compound, space group, case, functional, mean atomic volume [Å^3/atom], experiment
CdHg2MgSe4, "P3m1, no. 156", -, LDA, 27.3, -
C3Se8, "P-1, no. 2", at 1.5 gigapascals, r²SCAN+D3(BJ), 21.9, -
KRb3Na2Ir2Br12, Cm, -, GGA-PBEsol, 32.6, -
GaIr2Ti, "Fm-3m, no. 225", -, r²SCAN, 14.4, -
tungsten (W), "Pm-3n, no. 223", -, PET-OMat-S (machine-learned potential), 16.4, volume = 16.42 Å³/atom (diffraction)
K3SeTaTe3, "R3m, no. 160", uniaxial strain ε = -0.5% along [0001], HSE, 38.7, -
AsHgSbSr2, "Cmc2_1, no. 36", +0.5% (001) biaxial strain, r²SCAN, 31.6, -
HSScSe, "Cmc2_1, no. 36", +3% (010) biaxial strain, PET-MAD-S 1.6+D3(BJ) (machine-learned potential), 22.4, -
C6H8N2O2, "P2_1/c, no. 14", at 4 gigapascals, HSE06+D3(BJ), 7.3, "C6H8N2O2 (P21/c) at ambient pressure: volume = 9.31 Å³/atom (293 K, diffraction)"
n-butane (C4H10), -, at 4 gigapascals, PET-OMAD-S+D3(BJ) (machine-learned potential), 5.8, -
PtS6Zr2, "P-31m, no. 162", -, rev-vdW-DF2, 21.7, -
C20H8S2, "P2_1/c, no. 14", at 1.5 gigapascals, HSE06+D3(BJ), 9.6, "C20H8S2 (P21/c) at ambient pressure: volume = 10.75 Å³/atom (173 K, diffraction)"
C3Cr2Y2, "C2/m, no. 12", -1% (001) biaxial strain, r²SCAN, 13.2, -
As2CuNa2Ni, "P-6m2, no. 187", -, MACE-MPA-0 (machine-learned potential), 20.8, -
Cr10ReW, "P-1, no. 2", -, GGA-PBEsol, 11.9, -
Nb11Ta, "Cmmm, no. 65", at 9 gigapascals, r²SCAN, 17.2, -